First-principles data

orthorhombic germanium monosulfide, freestanding sheet, number of layers: 4
functional: DFT (LDA)
ionization potential (IP): 4.87 eV
experimental value: GeS (orthorhombic layered, Pnma): ionisation energy = 5.74 eV (XPS)

tantalum pentoxide (Ta2O5) (Cmmm, no. 65), (110) face, 7.3 Å thin film
functional: RPBE
ionization potential (IP): 6.46 eV

cotunnite-type barium iodide(010) surface, 10.9 Å thin film
functional: optB88-vdW
ionization potential (IP): 6.60 eV

TaGe2Sb (R3m), (11-20) surface, 3.7 Å film
functional: DFT-PBE
ionization potential (IP): 4.84 eV

Al2 In1 S1 Se2, freestanding sheet
functional: DFT-r2SCAN
remark: doubtful
ionization potential (IP): 5.99 eV

Br3 Cl3 Cs2 Ti1(11-20) surface (R3m, no. 160), 14.8 Å thin film
functional: DFT-HSE06
ionization potential (IP): 7.27 eV

rutile tin dioxide(100) surface (P42/mnm, no. 136), 9.5 Å thin film
functional: HSE06@PBE
ionization potential (IP): 9.39 eV
experimental value: SnO2 (P42/mnm): ionisation energy = 8.6 eV

Cd2V2O7 (C2/m), (110) surface, 16.3 Å film
functional: rSCAN
ionization potential (IP): 7.51 eV

Ge1 Se1 Sn1 Te1(11-20) surface (R3m, no. 160), 8.3 Å thin film
functional: DFT-PBE
ionization potential (IP): 4.61 eV

As1 Cd2 I1(11-20) surface (R3m, no. 160), 6.7 Å thin film
functional: DFT-PBE
ionization potential (IP): 5.19 eV

Nb1 O5 Ta1(010) surface (P21/m, no. 11), 7.7 Å thin film
functional: DFT-PBEsol
ionization potential (IP): 6.51 eV

Al4 Ga1 Sb5(100) surface (Imm2, no. 44), 8.7 Å thin film
functional: DFT-PBEsol
ionization potential (IP): 4.81 eV

Cd1 Pb1 Te2(11-20) surface (R-3m, no. 166), 8.7 Å thin film
functional: DFT-PBEsol
ionization potential (IP): 4.66 eV

Pb1 S3 Sn4 Te2(11-20) surface (R3m, no. 160), 4.3 Å thin film
functional: PW91
ionization potential (IP): 4.64 eV

As3 Ga1 In2(100) surface (I-4m2, no. 119), 6.3 Å thin film
functional: DFT-PBEsol
ionization potential (IP): 4.87 eV

silica (SiO2), film, in (100) orientation,, ~8 Å thick
functional: HSE06@PBE
ionization potential (IP): 10.04 eV

BaZn2As2 (Pnma), (010) surface, 4.2 Å film
functional: revPBE+D3(BJ)
ionization potential (IP): 3.67 eV

potassium hydrosulfide (KHS) (P21/m, no. 11), (010) face, 12.2 Å thin film
functional: revPBE
ionization potential (IP): 4.81 eV

molybdenum diselenide (MoSe2), Mo-site vanadium in a sheet, with 25% vanadium
functional: SCAN
ionization potential (IP): 5.60 eV

Bi1 Sb1 Sn1 Te4, freestanding sheet
functional: PBE+D3(BJ)
remark: doubtful
ionization potential (IP): 4.93 eV

Li1 Sb1 Te2(100) surface (P-421m, no. 113), 7.3 Å thin film
functional: rev-vdW-DF2
ionization potential (IP): 5.20 eV

Si2 Sn1(101) surface (I41/amd, no. 141), H-terminated 4.0 Å slab
functional: DFT-r2SCAN
ionization potential (IP): 4.85 eV

Ca2NH (P-3m1), (10-10) surface, 9.0 Å film
functional: DFT (LDA)
ionization potential (IP): 2.75 eV

baddeleyite-type TiO2 (P21/c), (001) surface, 4.9 Å film
functional: DFT-PBEsol
ionization potential (IP): 7.49 eV
experimental value: TiO2 (P42/mnm): ionisation energy = 7.36 eV (single crystal, (001) face, photoelectron spectroscopy)